DFT results

Formula  Symmetry  Theory  Calculated energy band gap [eV]  experimental value
Sn2P2Se6  C2/m  optB86b-vdW  0.2  Sn2P2Se6 (Pc): band gap = 2.0 eV (77 K)
Ca$_2$Mn$_5$Ge$_3$  I4/mmm, #139  DFT (r2SCAN)  0.0  -